V₈Pd (I4/mmm, #139), under 4.5 GPa
functional: HSE06
theoretical band gap: 0.00 eV

ZrTiZn₄ (F4̄3m, #216), ε_biax = +2.25% in the (001) plane
functional: BEEF-vdW
theoretical band gap: 0.00 eV

AuIn₂ (Fm3̄m, #225)
functional: HSE12
theoretical band gap: 0.00 eV
experimental value: band gap = 0 eV (a metal, no gap)

TaRu₃In₂ (P4/mmm, #123)
functional: HISS
theoretical band gap: 0.00 eV